DFT results

Formula	Space group	Theory	Result	measured
Al7Pd3	Im-3m, no. 229	a learned potential, Reuss's bound at 300 K, on a structure that the potential relaxed and DFT didn't	MLFF Reuss bound on the bulk modulus at T = 300 K 116.8 GPa	-
Bi2S3	R-3m	r²SCAN+rVV10	ΔH_f -0.42 eV per atom	Bi2S3 (Pnma): formation enthalpy -143 kJ/mol
LiCaSb	Pnma	optB86b-vdW	ΔH_f -1.00 eV per atom	-
CrScB4	P6/mmm, no. 191	r²SCAN	mean atomic volume 8.8 Å3/atom	-
NiBa2H6	C2/m, no. 12	r²SCAN+rVV10	net magnetization 0.00 μ_B/atom	-
AlBe3AgS5	P31m, no. 157	r²SCAN	theoretical E_gap 2.71 eV	-
NaGeP	R3m	r²SCAN+rVV10	density 3.28 g cm⁻³; E_compound − E_competing phases -15 meV/atom; crystal binding energy relative to isolated atoms 3.28 eV per atom	-
SnAuLi2	F-43m, no. 216	GGA-PBEsol	ΔH_f -0.55 eV per atom	-
B2SeS	P6_3mc, no. 186	r²SCAN, averaged at 300 K	average hole effective mass 0.73 m₀	-
In2Hg3Se6	R3, no. 146	r²SCAN+rVV10	net magnetization 0.00 μ_B/atom	-
HgSrGeSe4	Ama2, no. 40	r²SCAN+rVV10	mean atomic volume 27.8 Å3/atom	volume 27.61 Å³/atom (293 K, diffraction)
Ti2Al7C	R-3m	r²SCAN	mean atomic volume 15.4 Å3/atom	-
CaKI2Br	Cmcm, no. 63	DD-RSH-CAM with spin-orbit coupling	theoretical E_g^dir − E_g (DD-RSH-CAM) 0.25 eV	-
NaPa3O8	C2/m	r²SCAN+rVV10	static k value 22.7	-
defect chalcopyrite Al2CdTe4	-	r²SCAN+rVV10	CBM effective mass 0.29 m₀	-
alpha-HfNI	-	r²SCAN	r2SCAN high-frequency relative permittivity 5.89	-
BiSbTeS2	R3m, no. 160	r²SCAN+rVV10	ΔH_f -0.31 eV per atom	-
TiOF2	P4mm	r²SCAN+rVV10	mean atomic volume 14.2 Å3/atom	-
SnBa2	Pnma, no. 62	HSE	theoretical E_gap 0.38 eV	-
Cu2NiSn	F-43m	r²SCAN+rVV10	hyperbolic bandwidth 0.00 eV; chroma 15; CIE L* 68; a* (+ red, − green) 7; CIELAB yellow-blue coordinate b* -13; minimum principal-axis plasma energy ħω_p,min 7.66 eV	-
AlCdCl4	P-1, no. 2	r²SCAN+rVV10	net magnetization 0.00 μ_B/atom	-
BiTl5Ge2I12	R3, no. 146	optB86b-vdW	net magnetization 0.00 μ_B/atom	-
ThPbI6	R3, no. 146	rev-vdW-DF2	mean atomic volume 45.2 Å3/atom	-
Pt3Al4	P4/mmm	r²SCAN	mean atomic volume 15.6 Å3/atom	-